Simulation summary

| Formula | Space group | Case | Theory | Remark | Result | expt. |
|---|---|---|---|---|---|---|
| NbMnPd2 intermetallic | P4/mmm | molybdenum-on-niobium substitution (Mo_Nb), 1-in-8 replacement | r²SCAN | doubtful | a-axis length 3.918 Å; c-axis length 3.954 Å; average bond length at the dopant site (12 nearest neighbors) 2.766 Å; ΔV/V (per-atom volumes) -0.151 % | - |
| LiCsSeO4(110) slab | F-43m | 14.4 Å slab | HSE06 | - | ionization potential 7.70 eV | - |
| Cu2HgGeS4 | Fmm2 | - | PET-OMat-S (machine-learned potential) | - | volume per atom 20.4 Å^3/atom | Cu2HgGeS4 (I-42m): volume 19.84 Å³/atom (diffraction) |
| europium dihydride(001) slab | Pnma | 10.4 Å slab | HSE06 | doubtful: it includes the strain energy of another functional's geometry | E_surf 0.71 J/m^2 | - |
| UZrS2Se2 | Pmn21 | - | PBEsol | - | density of states N(E) averaged over approximately E_F ± 0.4 eV 1.073 states/eV per atom; spin polarisation near the Fermi level 88.80 %; largest atomic spin magnetic moment 1.721 μ_B; excess enthalpy over a mechanical mixture of Pnma USSe and Pnma ZrSSe 37.73 meV per atom | - |
| CeH2P2O6 | P-3m1 | nanosheet, 2 ML | HSE06+D3 | - | cleaving energy 0.22 J/m^2 | - |
| barium hafnium sulfide BaHf4S8 | R-3m | - | r²SCAN | - | a-axis length 7.233 Å; c-axis length 22.83 Å | - |
| Pt3SeTe5(10-10) slab | P31m | 6.0 Å slab | r²SCAN | - | electron work function 5.23 eV | - |
| yttrium gold copper silicide Y2AuCuSi2 | P-6m2 | - | LDA | - | density of states N(E) averaged over approximately E_F ± 0.4 eV 0.491 states/eV per atom | - |
| indium bismuth antimonide InBiSb | P63/mmc | - | r²SCAN | - | calculated density 8.319 g/cm3; ⟨d_NN⟩ 3.194 Å; average distance from Bi to its 11 nearest neighbors 3.460 Å; average distance from Sb to its 11 nearest neighbors 3.460 Å | - |
| Sc4RhNi2 intermetallic | R-3m | (0001) facet, 7.2 Å slab | TASK | - | electron work function 2.18 eV | - |
| indium rhodium bromide InRhBr6 | C2 | nanosheet, layer number N = 1 | r²SCAN+D3(BJ) | - | cleaving energy 0.20 J/m^2 | - |
| Sn4NbTa3Zr2Hf2 | C2 | - | optPBE-vdW | - | formation energy per atom -0.27 eV per atom | - |
| Y4CuZn2Ga intermetallic | R-3m | (11-20) facet, 9.9 Å slab | r²SCAN | - | density of states N(E) averaged over approximately E_F ± 0.2 eV 0.964 states/eV per atom | - |
| NbCo3Al2 intermetallic | P4/mmm | gallium-on-aluminum substitution (Ga_Al), 1-in-8 replacement | r²SCAN | - | substitution energy E_sub 0.64 eV | - |
| TiNb2Mo4Ag | C2/m | - | r²SCAN | - | a-axis length 7.841 Å; b-axis length 4.528 Å; c-axis length 7.827 Å; calculated density 9.197 g/cm3; ⟨d_NN⟩ 2.723 Å; average distance from Ag to its 8 nearest neighbors 2.793 Å | - |
| chalcopyrite copper aluminium ditelluride | - | chromium-on-copper substitution (Cr_Cu), 1-in-8 replacement | PBEsol+DMFT | - | largest paramagnetic-state d-shell local moment at long times 4.719 μ_B; largest instantaneous d-electron local moment 4.750 μ_B | - |
| HfZrRuCo intermetallic | F-43m | - | PBEsol | - | volume per atom 16.1 Å^3/atom | - |
| CaCuIn intermetallic | P-62m | (10-10) facet, 12.7 Å slab | HSE06 | doubtful: it includes the strain energy of another functional's geometry | E_surf 0.89 J/m^2 | - |
| Nb5Au2 intermetallic | I4/mmm | neutral niobium on the gold site (Nb_Au), supercell of 35 atoms, under gold-rich conditions | r²SCAN+SOC | doubtful: it includes the strain energy of another functional's geometry | formation energy E_f 0.95 eV | - |
| titanium palladium aluminum antimonide Ti2Pd2AlSb | I-42d | silver-on-palladium substitution (Ag_Pd), 1-in-8 replacement | TASK | - | calculated widest DOS gap near the Fermi level E_F 0.720 eV; calculated ε(lowest unoccupied) − ε(highest occupied) 0.000 eV | - |
| lithium aluminum gallium oxide Li3Al2GaO6 | Cm | - | PBEsol | - | formation energy per atom -2.29 eV per atom | - |
| Ca5MgZn2 intermetallic | Fmmm | neutral native zinc interstitial (Zn_i), relative to the pure elements, supercell of 32 atoms | PBEsol | - | formation energy E_f 0.19 eV | - |
| Ca2Ag6Zn | P-3m1 | (0001) surface, 12.1 Å film | r²SCAN | - | E_surf 0.75 J/m^2 | - |
| Mg2Rh3In intermetallic | P4/mmm | (110) facet, 4.4 Å slab | r²SCAN+SOC | - | electron work function 4.16 eV | - |
| wurtzite zinc monoxide | - | bismuth-on-zinc substitution (Bi_Zn), 1-in-24 replacement | HSE06 | - | calculated widest DOS gap near the Fermi level E_F 2.360 eV; calculated ε(lowest unoccupied) − ε(highest occupied) 0.000 eV | undoped ZnO (P63mc): band gap 3.37 eV (powder, 10 K, photoluminescence) |
| Al3InAs3Sb | R3m | neutral native indium interstitial (In_i), relative to the pure elements, supercell of 32 atoms | r²SCAN | - | formation energy E_f 3.26 eV | - |
| yttrium vanadium germanide YVGe | P4/nmm | (100) facet, 9.6 Å slab | LDA | - | magnetic moment 0.00 μB/atom | - |
| CoIn intermetallic | P6/mmm | gallium-on-indium substitution (Ga_In) (site 2 of 2), 1-in-18 replacement | r²SCAN | - | density of states N(E) averaged over approximately E_F ± 0.4 eV 0.551 states/eV per atom; spin polarisation near the Fermi level -50.10 %; M_tot per cell 28.72 μ_B; largest atomic spin magnetic moment 1.715 μ_B | - |
| CuYSTe | P21/c | - | vdW-DF3-opt1 | - | volume per atom 21.0 Å^3/atom | - |
| HfNiCuIn | F-43m | - | BLYP | - | density of states N(E) averaged over approximately E_F ± 0.4 eV 0.442 states/eV per atom | - |
| lanthanum platinum germanide La3Pt4Ge2 | C2/m | (001) facet, 16.5 Å slab | r²SCAN+SOC | - | density of states N(E) averaged over approximately E_F ± 0.2 eV 0.542 states/eV per atom | - |